Calculated properties

* trigonal Ga5AlN6 (No. 156): DD-r2SCANH calculated smallest direct gap 4.050 eV
* AgI (Cmme): HSE06+D3(BJ) calculated smallest direct gap 3.547 eV [measured: AgI (wurtzite, P63mc): band gap 2.8 eV (300 K)]
* HfMo2O8 (P-3m1): r2SCAN+rVV10 (remark: doubtful: it relaxed to a cell whose proportions differ from the given one's by over 8%) calculated smallest direct gap 3.805 eV
* rhombohedral SrSnF6 (No. 148): M06-2X calculated smallest direct gap 11.53 eV
* PtZnF6 (R-3): revM11 calculated smallest direct gap 10.48 eV
* orthorhombic BaMg2O3 (No. 71), -0.8% (100) biaxial strain: HSE06 calculated smallest direct gap 5.041 eV
* orthorhombic plumbous oxide (No. 62): rev-vdW-DF2 calculated smallest direct gap 1.652 eV [measured: PbO (P4/nmm): smallest direct gap 2.84 eV (300 K, optical absorption)]
* K4H2ClBr (P2/m), at 6 GPa: GW (G0W0 from r2SCAN) calculated smallest direct gap 7.244 eV
* CuCdGaS3 (Cm): LDA (remark: doubtful: the gap is so narrow that the bands may be crossed or inverted) calculated smallest direct gap 0.100 eV
* monoclinic Bi2Te2Se (No. 11): r2SCAN0 calculated smallest direct gap 1.687 eV [measured: Bi2Te2Se (R-3m): band gap 0.29 eV (maximum of Bi2Te3-Bi2Se3 alloy series, near this composition)]
* tetragonal MgAg2SnSe4 (No. 121), +1% biaxial strain in (100), no Poisson relaxation: HSE06 calculated smallest direct gap 1.029 eV, E_strained − E_unstrained 1.661 meV per atom, average in-plane stress (tensile positive) 0.943 GPa
* Li3Ta2BiO9 (P-3m1): HSE12 calculated smallest direct gap 4.335 eV
* trigonal Ag2ZrF6 (No. 162): QSGW calculated smallest direct gap 7.326 eV
* monoclinic N2S3O2 (No. 15): HSE06+D3(BJ) calculated smallest direct gap 2.544 eV
* trigonal RbYSnBr6 (No. 149): HSE03 calculated smallest direct gap 4.121 eV
* trigonal Mo3S5Te (No. 157): HSE06 calculated smallest direct gap 1.345 eV